Simulation summary

Calculations on a gold-for-tin substitution in BaO4Sn3 (P-62c) (1 in 12) with r2SCAN meta-GGA yield a cell parameter a of 7.784 Å, a c-axis lattice parameter of 6.166 Å, a ⟨dNN⟩ (dopant site, 3-fold coordination) of 2.205 Å and a volumetric strain based on volume per atom of 2.267 %. With r2SCAN meta-GGA, we obtain for MoP2 (Cmc21) a cell parameter a of 3.162 Å, a unit-cell parameter b of 11.20 Å and a c-axis lattice parameter of 5.001 Å. In experiments on it, a = 3.13, b = 11.12 Å (single crystal, single-crystal X-ray diffraction, on the paper's own axes). Calculations on a lead-for-silicon substitution in orthorhombic PtSi (6.25% Pb) with DFT (PBEsol) yield a cell parameter a of 5.673 Å, a unit-cell parameter b of 3.616 Å, a c-axis lattice parameter of 5.969 Å, a ⟨dNN⟩ (dopant site, 8-fold coordination) of 2.796 Å and a volumetric strain based on volume per atom of 2.779 %. Calculations on a nitrogen-for-oxygen substitution (site 4 of 6) in CrIn2MnO6 (P1) (1 in 18) with r2SCAN meta-GGA yield a cell parameter a of 5.196 Å, a unit-cell parameter b of 5.274 Å, a c-axis lattice parameter of 5.428 Å, a ⟨dNN⟩ (dopant site, 4-fold coordination) of 2.073 Å and a volumetric strain based on volume per atom of -1.113 %. With r2SCAN meta-GGA, we obtain for a tin-for-antimony substitution in As3SbSi2Zn2 (C2) (1 in 4) a cell parameter a of 12.53 Å, a unit-cell parameter b of 5.704 Å, a c-axis lattice parameter of 5.720 Å, a ⟨dNN⟩ (dopant site, 4-fold coordination) of 2.587 Å and a volumetric strain based on volume per atom of 0.115 %. With r2SCAN meta-GGA, we obtain for Ir2LaTa2 (I4/mmm) a cell parameter a of 4.458 Å and a c-axis lattice parameter of 10.70 Å. Calculations on a gallium-for-aluminum substitution (next to 11 Al, 2 Cu, 1 Ir and 1 Ru) in Al8Cu2IrRu (C222) (1 in 24) with r2SCAN meta-GGA yield a cell parameter a of 5.015 Å, a unit-cell parameter b of 8.424 Å, a c-axis lattice parameter of 8.577 Å, a ⟨dNN⟩ (dopant site, 15-fold coordination) of 2.965 Å and a volumetric strain based on volume per atom of 0.083 %. With r2SCAN meta-GGA, we obtain for ordered AlP0.75As0.25 (P3m1) a cell parameter a of 3.898 Å and a c-axis lattice parameter of 12.81 Å.